Computed values

compound	symmetry	theory	volume [Å³/atom]	experiment
AlSb	F-43m	MACE-MPA-0 (machine-learned potential)	29.9	volume = 28.86 Å³/atom (diffraction)
tetragonal ZrSnS4	I-4m2	DFT (r2SCAN)	25.9	-
Cs2SiCl6	Fm-3m	DFT-PBEsol	29.0	-
Al2AsBi	R3m	PET-MAD-S 1.6 (machine-learned potential)	27.4	-
Ta2W2Mo2As5P	Cm	DFT-PBE	16.6	-
hexagonal Ta2CSe	P-6m2	SevenNet-0 (machine-learned potential)	14.9	-
CuPt-ordered GaInSb2	R3m	SevenNet-l3i5 (machine-learned potential)	33.3	-
monoclinic BiSbSeTe2	C2/m	PBE+D3(BJ)	30.7	-
NaZnP	P4/nmm	PBE+D3	18.3	-
monoclinic Pb3Cd2Se5	C2/m	DFT-PBEsol	26.0	-
monoclinic CsGeCl3 (caesium germanium chloride)	P2_1/m	DFT (r2SCAN)	34.4	-
monoclinic Sc5AlIn2N8	P2	DFT-PBEsol	11.2	-
monoclinic Na5Cl3I2	C2/m	DFT-PBE	27.8	-
fcc iridium	-	DFT-PBE	14.5	volume = 14.15 Å³/atom (diffraction)
cubic Ca4Cl5F3	P-43m	DFT (LDA)	19.5	-
Au3SbS3	R3c	DFT-PBEsol	21.3	-
TiN	I4/mmm	DFT-PBEsol	9.3	TiN (Fm-3m): volume = 9.51 Å³/atom (diffraction)
tetragonal IrCuAl4	I422	DFT-PBEsol	15.0	-
Cu4OSe	P-43m	r2SCAN+D4	17.0	-
Pd3P	Pnma	DFT-PBEsol	14.3	volume = 14.35 Å³/atom (diffraction)
cubic Ti4Ni4SiGe3	P-43m	DFT-PBEsol	14.4	-
Ga2Al3As2Sb2P	Cm	DFT (LDA)	24.0	-
monteponite (cadmium(II) oxide)	-	DFT-PBEsol	12.9	volume = 12.94 Å³/atom (diffraction)
monoclinic Ti4Ge2Ni3Si3	C2	DFT-PBEsol	13.7	-
monoclinic In2Al2SbPAs2	Pm	DFT-PBE	27.1	-
monoclinic Mg3Al2Si3N8	Pm	DFT-PBEsol	10.6	-
B1 aluminum nitride	-	DFT (r2SCAN)	8.3	AlN (P63mc): volume = 10.43 Å³/atom (diffraction)
rhombohedral Mn2SbPSe6	R3	rVV10	24.3	-
vulcanite copper(II) telluride	-	rVV10	23.7	volume = 21.37 Å³/atom (diffraction)
trigonal HgZnTe2	P3m1	DFT-PBEsol	31.2	-
Hf3Ge2	P4/mbm	PET-MAD-S 1.6 (machine-learned potential)	18.7	-
orthorhombic Hf2NbN3	Immm	SevenNet-l3i5 (machine-learned potential)	11.5	-